Compound	Space group	System	Functional	Remark	Result	experimental value
ordered PtSe1.5S0.5	-	freestanding sheet	PBE	-	conduction band minimum below the vacuum level 4.33 eV	-
AgBiSe2	P3m1	-	PBE+D3(BJ)	-	formation enthalpy -0.07 eV per atom	AgBiSe2 (P-3m1): formation enthalpy = -94.1 kJ/mol (298 K, EMF)
ordered PbZr0.5Hf0.5O3	I4mm	-	vdW-DF-cx	-	average electron effective mass 0.31 m_0	-
CuCrTiSe4	Ima2	-	MACE-MPA-0 (machine-learned potential)	doubtful; without LO-TO splitting	ω_max(Γ) 252 cm-1	-
1T-palladium ditelluride	-	-	WC	-	electronic density of states near the Fermi level (within about 0.2 eV) 0.480 states/eV per atom	-
Ag2CuNbO4	P-6m2	-	PBEsol	-	ρ 6.927 g/cc; average nearest-neighbour interatomic distance 2.039 Å; lattice parameter along the a axis 3.416 Å; c 10.35 Å; mean distance between the silver site and the 3 closest atoms 2.358 Å	-
Pb3HgO4	P4/mmm	-	LDA	-	formation enthalpy -0.87 eV per atom	-
CrV2CSi	Cmcm	-	PBE	-	lattice parameter along the a axis 2.903 Å; b lattice parameter 10.40 Å; c 7.623 Å	-
GeSc2Se2Te2	I-4m2	-2.4% isotropic strain within the (001) plane	r2SCAN	-	relative change in the (001) interplanar spacing 0.730 %	-
HfWO5	Pm	-3% isotropic strain within the (010) plane	PBE	doubtful	electronic density of states near the Fermi level (within about 0.2 eV) 0.064 states/eV per atom	-
ZrSi5N8	Pm	-	SevenNet-l3i5 (machine-learned potential)	-	lowest zone-center optical phonon frequency (negative if imaginary) 48.20 cm-1	-
Au3Cu5O4	C2	-	r2SCAN	-	average first-shell bond length around the Au site 2.197 Å	-
titanium orthosilicate (TiSiO4)	F-43m	-	AM05	-	modulus of rigidity (Hill average) 25.59 GPa; Young's modulus E in the Hill approximation 71.45 GPa; stiffness matrix element C11 137.3 GPa; stiffness matrix element C12 103.7 GPa; stiffness matrix element C44 33.92 GPa	-
Sc2InAlN4	Cm	at 5 GPa	RPBE	-	direction-averaged hole mass m_h (harmonic mean) 0.518 m_0	-
lithium thiogallate (LiGaS2)	P21	+1.2% uniaxial strain parallel to [100]	PET-OMAD-S (machine-learned potential)	-	volume per atom 20.0 A^3/atom	unstrained LiGaS2 (Pna21): volume = 19.90 Å³/atom (diffraction)
RbNdTe2	R-3m	-	PBEsol	-	ρ 5.299 g/cc; average nearest-neighbour interatomic distance 3.266 Å; lattice parameter along the a axis 4.573 Å; c 25.17 Å; mean distance between the rubidium site and the 6 closest atoms 3.625 Å	a = 4.598 Å (single crystal, single-crystal X-ray diffraction)
ordered Sn0.25Ge0.75Se0.5Te0.5	Pm	-	rVV10	-	lattice parameter along the a axis 4.614 Å; b lattice parameter 4.183 Å; c 11.80 Å; ρ 5.468 g/cc; average nearest-neighbour interatomic distance 2.741 Å; lattice angle β of the conventional cell 90.84 °	-
Pb3C2Ge	P3m1	-	PET-OMat-S (machine-learned potential)	-	lowest zone-center optical phonon frequency (negative if imaginary) 31.66 cm-1	-
BeCdZnTe3	P3m1	-	GLLB-SC	-	direction-averaged hole mass m_h (harmonic mean) 0.292 m_0	-
TlMnF3	Pm-3m	+2.25% uniaxial strain along [001], other dimensions held	r2SCAN	doubtful	average electron effective mass 0.48 m_0	-
ordered Mo0.25W0.75Te2	Imm2	-2.25% uniaxial strain parallel to [001]	rev-vdW-DF2	-	direction-averaged hole mass m_h (harmonic mean) 0.546 m_0; total energy per atom referenced to zero strain 5.318 meV per atom; stress along the uniaxial loading direction (positive for tension) -2.987 GPa	-
ScYAl2O6	Fm-3m	-	rSCAN	-	theoretical bandgap 2.12 eV	-
CuOsCa2O6	Fm-3m	-	MACE-MPA-0 (machine-learned potential)	-	volume per atom 12.3 A^3/atom	-
CoCuAl	F-43m	+0.5% isotropic strain within the (111) plane	MACE-MPA-0 (machine-learned potential)	-	total energy per atom referenced to zero strain 0.126 meV per atom; mean biaxial stress (tension positive) 0.295 GPa	-
PdAu	Pm-3m	-	EAM (force field)	-	volume per atom 16.1 A^3/atom	-
HfZr3O8	Pmm2	-	PET-MAD-S 1.6+D3(BJ) (machine-learned potential)	-	lowest zone-center optical phonon frequency (negative if imaginary) 77.62 cm-1	-
tungsten triselenide (WSe3)	P6/mmm	-	revTPSS	-	theoretical bandgap 0.00 eV	-
cadmium gallate spinel	-	-	RPBE	-	formation enthalpy -1.49 eV per atom	formation enthalpy = -2.007 eV/atom (298 K, Kubaschewski's thermochemical tables)
NbCu	P-6m2	-	PBEsol	-	formation enthalpy 0.24 eV per atom	-
Zr3Co3Ge2Si	P-6	-	RPBE	doubtful: it includes the strain energy of another functional's geometry	formation enthalpy -0.65 eV per atom	-
MnFe2CoNi8	Pmm2	uniaxially strained by +2.4% along [010], zero transverse strain	RPBE	-	magnetic moment 1.33 μB per atom	-
alpha-quartz GeO2	P3221	-	HSE06@PBE	-	theoretical bandgap 4.86 eV	band gap = 6.6 eV (hexagonal, quartz type)